Calculated properties

Sr2TiPbO6 (P4/mmm), at 2.5 GPa by LDA+U → theoretical E_g (direct) 1.753 eV
3C-SiC (F-43m), +3% uniaxial deformation along [110] by HSE06@PBE → theoretical E_g (direct) 5.475 eV; vs measured: unstrained SiC (3C, F-43m): smallest direct gap = 6.0 eV (298 K)
wurtzite CdS, (0001)-plane biaxial strain: -1.6% by DFT-LDA → theoretical E_g (direct) 0.893 eV; vs measured: unstrained CdS (P63mc): band gap = 2.42 eV
4H-ZnS (P63mc), started as P63mc (form 1) by GW (G₀W₀@PBE) → theoretical E_g (direct) 3.124 eV; vs measured: band gap = 3.85 eV (4H)